First-principles data

Crystal  Space group  System  Method  Remark  Result  observed
monoclinic TiVSi$_4$  C2/m, no. 12  (001)-oriented surface, 21.2 Å film  SevenNet-l3i5 (machine-learned potential)  -  surface energy 1.71 J/m2  -
tetragonal IrPtGe$_4$  I4$_1$/amd, no. 141  -  HSE06 hybrid DFT  doubtful: it includes the strain energy of another functional's geometry  energy of formation -0.37 eV/atom  -
Tm  -  (001)-oriented film, about 8 Å thick, with Zr for the outermost Tm  PBEsol+U  doubtful  work function 3.55 eV  -
triclinic Pt$_4$SSe$_5$Te$_2$  P1, no. 1  Va$_{\mathrm{Pt}}^{0}$ (site 1 of 4), 24-atom cell, from the pure elements  r2SCAN+rVV10  -  defect formation energy 2.78 eV  -
tetragonal MgZr$_2$Ir$_3$  P4/mmm, no. 123  (110)-oriented surface, 9.3 Å film  DFT-LDA  doubtful: it includes the strain energy of another functional's geometry  surface energy 1.96 J/m2  -
hexagonal CdTe  -  Cu$_{\mathrm{Cd}}$, 1 in 18  GGA-PBEsol  -  calculated widest gap near the Fermi level 0.638 eV; calculated gap between filled and empty levels 0.000 eV  CdTe (P63mc): band gap 1.47 eV (film, UV-Vis absorption)
monoclinic Sc$_6$As$_3$Sb$_2$Bi  C2/m, no. 12  -  r2SCAN meta-GGA  -  energy of formation -1.30 eV/atom  -
orthorhombic TiTaB$_3$  Cmcm, no. 63  -  GGA-PBEsol  -  density of states within about 0.2 eV of the Fermi level 0.162 states/eV per atom; shear modulus (Hill average) 244.2 GPa; Young's modulus (Hill average) 568.7 GPa; Poisson's ratio (Hill average) 0.164; longitudinal speed of sound in a polycrystal 8.156 km/s; transverse speed of sound in a polycrystal 5.169 km/s  -
TaRhP  Pnma  S substituting for P, 1 in 8  HSE06 hybrid DFT  -  density of states within about 0.4 eV of the Fermi level 0.387 states/eV per atom  -
monoclinic Cd$_2$Hg$_3$Zn$_2$Te$_7$  Cm, no. 8  Va$_{\mathrm{Te}}^{0}$ (site 2 of 7), 42-atom cell, from the pure elements  r2SCAN meta-GGA  -  defect formation energy 1.33 eV  -
orthorhombic In$_3$BP$_4$  Pmm2, no. 25  -  r2SCAN meta-GGA  -  energy of formation -0.18 eV/atom  -
Nb4O5  P42/nmc  -  GGA-PBEsol  -  density of states within about 0.4 eV of the Fermi level 0.311 states/eV per atom  -
trigonal Nb$_2$W$_2$S$_5$Te$_3$  P3m1, no. 156  S$_{\mathrm{Te}}^{0}$ (site 2 of 3), 36-atom cell  rVV10  -  density of states within about 0.4 eV of the Fermi level 0.474 states/eV per atom  -
tetragonal Pt$_5$TlAs  P4/mmm, no. 123  -  r2SCAN meta-GGA  -  lattice constant a 4.039 Å; lattice constant c 7.202 Å  -
tetragonal MgMnP  P4/nmm, no. 129  (100)-oriented surface, 3.7 Å film  HSEsol  -  work function 4.04 eV  -
rhombohedral Mg$_2$YPd$_4$Al  R$\bar{3}$m, no. 166  (11$\bar{2}$0)-oriented surface, 11.3 Å film  optB88-vdW  doubtful: it includes the strain energy of another functional's geometry  surface energy 1.20 J/m2  -
orthorhombic TiRuPtSn  Imm2, no. 44  -  SG4  -  volume 15.6 Å³/atom  -
hexagonal LuCuAl  P$\bar{6}$2m, no. 189  (10$\bar{1}$0)-oriented surface, 6.0 Å film  GGA-PBEsol  -  surface energy 1.77 J/m2  -
rhombohedral PtPd$_4$Se$_8$  R$\bar{3}$m, no. 166  Va$_{\mathrm{Pt}}^{0}$, 52-atom cell  GGA-PBEsol  doubtful  density of states within about 0.4 eV of the Fermi level 0.412 states/eV per atom  -
monoclinic TaWO$_4$  Cm, no. 8  two-dimensional structure, 1 layer  rVV10  -  cleavage energy 0.44 J/m2  -
monoclinic Fe$_3$Ni$_8$  C2/m, no. 12  -  SevenNet-0 (machine-learned potential)  -  volume 11.0 Å³/atom  -
monoclinic Ga$_6$NSb$_2$PAs$_2$  Pm, no. 6  -  r2SCAN meta-GGA  -  energy of formation -0.19 eV/atom  -
tetragonal Ti$_3$PdNi$_2$  P4/mmm, no. 123  (101)-oriented surface, 10.8 Å film  vdW-DF2  -  density of states within about 0.2 eV of the Fermi level 1.218 states/eV per atom  -
Ba3Ca  P4/mmm  (110) surface, 10.1 Å film  optB88-vdW  -  density of states within about 0.2 eV of the Fermi level 1.521 states/eV per atom  -